Calculated properties

With LDA, we obtain for the Mo-Ru-Ir-Al compound MoRu2Ir2Al4 (P3m1, no. 156) a volume of 16.4 Å³/atom. Calculations on Pb2HfTiO6 (lead hafnium titanium oxide) (I4mm, no. 107) with rev-vdW-DF2 yield a volume of 13.4 Å³/atom. With PBEsol, we obtain for GeSi2N4 (Pm) (-1.2% biaxial strain in the (001) plane) a volume of 10.9 Å³/atom. With MACE-MPA-0+D3(BJ) (machine-learned potential), we obtain for MgTiO3 (magnesium titanium oxide) (C2/m, no. 12) (+3% biaxial strain in the (001) plane) a volume of 10.9 Å³/atom. Experimentally, unstrained MgTiO3 (R-3) has a volume of 10.25 Å³/atom (diffraction). Calculations on the Ir-Co compound IrCo7 (Fmmm, no. 69) with vdW-DF-cx yield a volume of 11.0 Å³/atom. With PBEsol, we obtain for GaSc2N3 (gallium scandium nitride) (P3m1, no. 156) a volume of 13.2 Å³/atom. Calculations on CuBr2 (copper bromide) (C2/m, no. 12) (+1.6% biaxial strain in the (001) plane) with r2SCAN+D3(BJ) yield a volume of 25.1 Å³/atom. Experiment gives unstrained CuBr2 (C2/m) a volume of 25.58 Å³/atom (293 K, diffraction). Calculations on Ti5CN4 (Immm, no. 71) (-1.6% uniaxial strain along [001]) with GFN1-xTB (tight binding) yield a volume of 9.3 Å³/atom. Calculations on CuTlO2 (copper thallium oxide) (R-3m, no. 166) with PBE yield a volume of 16.1 Å³/atom. Calculations on NaMg2BO3F2 (R32, no. 155) (at 5 GPa) with PBEsol yield a volume of 11.3 Å³/atom. Calculations on DyCo2Si2 (I4/mmm) with PET-OMat-S (machine-learned potential) yield a volume of 14.6 Å³/atom. Experiment gives DyCo2Si2 (I4/mmm) a volume of 15.10 Å³/atom (diffraction). With EAM (force field), we obtain for the Fe-Co-Pd compound Fe3Co10Pd (P3m1, no. 156) a volume of 11.5 Å³/atom.